When Pd (Fm-3m) ((001) plane strained biaxially by +0.75%) is calculated with GGA-PBE, the calculated band gap is 0.00 eV. In experiments on unstrained Pd (Fm-3m), the band gap is 0 eV (a metal, no gap).

We ran r²SCAN on antifluorite Rb2Te (Fm-3m) (uniaxially strained by -1% along [001]) and found that its cell volume per atom is 52.0 Å3/atom.

We ran r²SCAN on AlRuTi2 (P4/mmm) (lattice fixed to that of Ti2RuCu) and found that its calculated band gap is 0.00 eV.

When HfO2 (P3_221) is calculated with PET-OMat-S (machine-learned potential), the cell volume per atom is 24.9 Å3/atom. As measured, HfO2 (P21/c) has a volume of 11.53 Å³/atom (diffraction).